Formula & Space group & Case & Method & Remark & Result & experiment \\
\hline
SnSe (tin(II) selenide) & - & atomically thin sheet, biaxially strained in plane by +4.8% & PBE & - & elastic strain energy 25.81 meV atom⁻¹; average in-plane stress σ$_{2D}$ (+ tensile, − compressive) 1.617 N/m & - \\
ZnPtAs$_{2}$ & R3m, rhombohedral & - & PBE & - & V/N 22.6 Å^3/atom & - \\
Cu$_{2}$CdSnO$_{4}$ & C2/m, monoclinic & ε$_{biax}$ = +1.5% in the (001) plane & MACE-MPA-0 (machine-learned potential) & - & V/N 15.0 Å^3/atom & - \\
MgSnN$_{2}$ (magnesium tin nitride) & P3m1, trigonal & pressurized to 16 GPa & MACE-MPA-0 (machine-learned potential) & - & lowest optical-branch frequency at the BZ center (negative for an imaginary mode) 124.7 1/cm & - \\
Co (cobalt metal) & Fm-3m, cubic & - & PW91 & - & N(E) within ~0.2 eV of E$_{F}$ 1.186 states/eV per atom; average band velocity magnitude at E$_{F}$ 3.701 10⁵ m/s; spin polarization around the Fermi energy -73.89 %; maximum site-projected spin moment 1.685 μB & Co (cubic close-packed (fcc), nanocrystalline, Fm-3m): ordered moment = 1.8 μB (film, 21.6 nm, for Co, 300 K, SQUID magnetometry) \\
LaFe$_{3}$Sn$_{2}$ & P6/mmm, hexagonal & ε$_{biax}$ = +0.8% in the (0001) plane & MACE-MPA-0 (machine-learned potential) & - & elastic strain energy 1.461 meV atom⁻¹; average in-plane normal stress (+ tensile, − compressive) 1.489 GPa & - \\
GeSi$_{2}$O$_{6}$ & C222, orthorhombic & +3% [001] uniaxial strain & MACE-MPA-0 (machine-learned potential) & - & V/N 14.9 Å^3/atom & - \\
Cs$_{2}$CdHgF$_{6}$ & Fm-3m, cubic & - & WC & - & V/N 18.5 Å^3/atom & - \\
Cr$_{2}$CoGa & Fm-3m, cubic & - & PET-OMat-S (machine-learned potential) & - & lowest optical-branch frequency at the BZ center (negative for an imaginary mode) 160.1 1/cm & - \\
SrBiO$_{2}$Br & Cmcm, orthorhombic & - & PBEsol & - & modulus of rigidity (Hill average) 21.77 GPa; Young's modulus (Voigt–Reuss–Hill average) 55.79 GPa; Poisson's ratio (Hill) 0.281; longitudinal sound speed in the polycrystalline material 3.299 km/s; aggregate shear-wave velocity V$_{S}$ 1.820 km/s & - \\
Cs$_{3}$RbF$_{4}$ & Cmmm, orthorhombic & - & PBE0@PBE & - & theoretical E$_{gap}$ 8.00 eV & - \\
W$_{2}$Se$_{3}$Te & P-3m1, trigonal & - & rev-vdW-DF2 & - & hole effective mass m$_{h}$* harmonically averaged over directions 1.057 mₑ; E − E(P3m1 order, 6% unlike pairs) 1.252 meV atom⁻¹ & - \\
GeBiSb3Te7 & P3m1 & - & HSE06@PBE & doubtful: the step to a band edge, which was taken from another method's bands, may not hold here & theoretical E$_{gap}$ 0.40 eV & - \\
CaCuSe$_{2}$ & P4/mmm, tetragonal & - & MACE-MPA-0 (machine-learned potential) & - & lowest optical-branch frequency at the BZ center (negative for an imaginary mode) 27.36 1/cm & - \\
AlAgCu & Imma, orthorhombic & - & EAM (force field) & - & lowest optical-branch frequency at the BZ center (negative for an imaginary mode) -79.99 1/cm & - \\
MoIrSi & F-43m, cubic & - & r²SCAN & - & theoretical E$_{gap}$ 0.00 eV & - \\